crystal  symmetry  case  theory  volume [Å³ per atom]  expt.
tantalum vanadium molybdenum oxide (TaVMoO₈)  Cm  [001] axis strained uniaxially by +2%  r2SCAN meta-GGA  13.5  -
lutetium lanthanum ruthenium germanide (LuLaRu₆Ge₄)  P6/mmm  pressurized to 3 GPa  r2SCAN meta-GGA  16.8  -
SnAs₂Te₄  I-4m2  -  DFT (PBEsol)  29.1  -
CdCl2-type NiCl2  R-3m  -1% biaxial strain in the (0001) plane  r2SCAN+rVV10  19.3  unstrained NiCl2 (R-3m): volume 20.31 Å³/atom (diffraction)
Li2AgSb  Cmcm  -  r2SCAN meta-GGA  20.7  Li2AgSb (F-43m): volume 17.83 Å³/atom (diffraction)
Zn₂PCl  P3m1  -  r2SCAN+D3(BJ)  21.9  -
intermetallic Mn₃Ir  P6₃/mmc  ε_biax = +2.4% in the (10-10) plane  PET-OMAD-S (machine-learned potential)  11.6  -
TaO2  P63/mmc  -  PBE+D3(BJ)  12.5  TaO2 (I41/a): volume 11.31 Å³/atom (diffraction)